Computed values

Task: estimate the GFN1-xTB (tight binding) result for gamma-CuI.
Answer: volume 29.7 Å³ per atom
In experiments on it, the volume is 27.74 Å³/atom (diffraction).

Task: estimate the GGA-PBEsol result for SnGeSi2O8 (space group C2) (remark: doubtful: it includes the strain energy of another functional's geometry).
Answer: formation energy -2.17 eV per atom